## SiO<sub>2</sub> (C2/c), -1.6% uniaxial strain along [001]
BKS (force field) results
strain-induced change in total energy: 0.856 meV per atom
uniaxial normal stress (compression negative): -1.333 GPa

## CaAs<sub>2</sub>O<sub>6</sub> (P-31m)
r2SCAN results
C<sub>33</sub>: 161.0 GPa
C<sub>44</sub>: 56.08 GPa
polycrystalline Poisson's ratio ν (Hill average): 0.266
isotropic aggregate V<sub>P</sub>: 7.163 km/s
isotropic aggregate V<sub>S</sub>: 4.046 km/s
Debye temperature from elastic constants: 593.1 K

## 2H-WTe<sub>2</sub> (P6<sub>3</sub>/mmc)
B3PW91 results
computed E<sub>gap</sub>: 1.72 eV
lab value: WTe2 (1T' monolayer, Pmn21): band gap = 0.06 eV (monolayer, film, ARPES)

## Te<sub>2</sub>MoO<sub>9</sub> (P4/mmm)
PBEsol results
E<sub>form</sub>: -1.17 eV/atom

## TiSiO<sub>4</sub> (F-43m)
GW (G0W0@LDA) results
computed E<sub>g</sub> (direct): 7.415 eV

## Na2Zn2O3 (P43212), +2% biaxial strain in the (100) plane
r2SCAN results
volume per atom: 12.9 A^3/atom
lab value: unstrained Na2Zn2O3 (P21/c): volume = 12.91 Å³/atom (diffraction)

## MgCd2ZnTe4 (Cm), +1.5% shear strain between [100] and [010]
LDA results
hole effective mass m<sub>h</sub>* harmonically averaged over directions: 0.213 mₑ
strain-induced change in total energy: 0.284 meV per atom
shear component of the stress tensor: 0.186 GPa

## ordered As<sub>2</sub>S<sub>1.5</sub>Se<sub>1.5</sub>, atomically thin sheet
PBE+D4 results
remark: doubtful
ionization potential: 5.24 eV

## CuSn<sub>2</sub>ZnO<sub>4</sub> (P4mm), at 1 GPa
MS2 results
electronic density of states near the Fermi level (within about 0.2 eV): 0.205 states/eV per atom

## BaSrTiSnO<sub>6</sub> (I-4)
rigid-ion Morse (force field) results
remark: doubtful
volume per atom: 13.1 A^3/atom

## GeBi<sub>2</sub>SeTe<sub>3</sub> (Imm2), at 3 GPa
AM05 results
volume per atom: 30.2 A^3/atom

## CsSrI<sub>3</sub> (Cm)
PBEsol results
remark: doubtful
hole effective mass m<sub>h</sub>* harmonically averaged over directions: 1.328 mₑ

## ordered NaTa<sub>0.5</sub>Nb<sub>0.5</sub>P<sub>2</sub> (C2/m)
PET-OMat-S (machine-learned potential) results
lowest q = 0 optical phonon frequency ν<sub>opt</sub> (minus sign if imaginary): 56.68 cm⁻¹

## Rb2AgSbBr6 (Fm-3m), on the lattice of K2AgSbBr6
LAK results
computed E<sub>g</sub> (direct): 2.386 eV

## CsLiSnN<sub>2</sub> (P-4m2), +0.5% biaxial strain in the (001) plane
PBEsol+D3(BJ) results
volume per atom: 18.8 A^3/atom

## FePt2Ni (P2/m)
EAM (force field) results
lowest q = 0 optical phonon frequency ν<sub>opt</sub> (minus sign if imaginary): 64.77 cm⁻¹